Simulation summary

rock-salt TlBr [#225] / PBE+SOC / atomic volume 38.5 A^3/atom [experiment: TlBr (Pm-3m): volume = 31.52 Å³/atom (diffraction)]
InGa₅N₆ [#156], +3% (0001) biaxial strain, out-of-plane dimension fixed / DFT-r2SCAN / hole eff. mass (directional harmonic avg.) 0.539 m_0 / strain energy 27.54 meV atom⁻¹ / direction-averaged in-plane stress σ_ip (positive for tension) 11.52 GPa
rock-salt PbSe [Fm-3m] / DFT-r2SCAN / theoretical electronic band gap 0.67 eV [experiment: band gap = 0.27 eV (cubic, 300 K)]
Co₃InN [#221], uniaxial strain ε = +2% along [111] / DFT-PBE / electronic density of states near the Fermi level (within about 0.2 eV) 0.584 states/eV per atom / spin polarization near E_F -41.45 % / largest local spin magnetic moment μ_spin 0.974 Bohr magnetons / strain energy 3.078 meV atom⁻¹ / uniaxial stress (tension positive) 4.564 GPa
WSe₂ [#205] / DFT (LDA) / atomic volume 19.0 A^3/atom [experiment: WSe2 (P63/mmc): volume = 20.15 Å³/atom (diffraction)]
2H-CuInO₂ / PBE+D3(BJ) (remark: without LO-TO splitting) / highest-frequency Γ mode without LO–TO splitting 695 cm⁻¹ [experiment: CuInO2 (3-layer polytype, R-3m): highest zone-centre phonon = 678 cm⁻¹ (powder, Raman)]
Ru₅CuAl₆ [#65] / DFT (LDA) / theoretical electronic band gap 0.00 eV
BiI [#225] / DFT-PBE / theoretical electronic band gap 0.00 eV [experiment: BiI (C2/m): band gap = 0.17 eV (roughly, a direct gap, at 80 K, by angle-resolved photoemission, on a single crystal)]
MgB2TiO6 [R-3] / MACE-MPA-0 (machine-learned potential) / Hill-averaged shear modulus G_H 85.56 GPa / isotropic Young's modulus in the Voigt–Reuss–Hill (VRH) scheme 215.3 GPa / c11 335.3 GPa / c12 103.0 GPa / c13 68.57 GPa / c33 221.4 GPa
CoPtNi₂Si₄ [#6] / MS2 / electronic density of states near the Fermi level (within about 0.2 eV) 0.268 states/eV per atom
NbW₂ReS₈ [#25], uniaxial strain ε = +0.8% along [001] / rev-vdW-DF2 / unit-cell parameter a 3.175 Å / b-axis length 12.37 Å / c lattice constant 5.556 Å / crystal density 6.874 g/cm3 / average nearest-neighbour interatomic distance 2.415 Å / shortest Re–neighbor distance in the first coordination shell 2.404 Å
Hf₅AlSiC₃ [#160] / vdW-DF-C09 / electronic density of states near the Fermi level (within about 0.2 eV) 0.310 states/eV per atom
TiIrCo2 [P4/mmm], +0.5% biaxial strain in the (110) plane / DFT-r2SCAN / theoretical electronic band gap 0.00 eV
InGaN₂ [#156], P = 6 GPa / DFT-PBE / hole eff. mass (directional harmonic avg.) 0.156 m_0
Ga3As2N, sheet / HSE03 / ionization energy 4.98 eV
Ta₃TiSi₄ [#221] / PBE+rVV10L / electronic density of states near the Fermi level (within about 0.2 eV) 0.608 states/eV per atom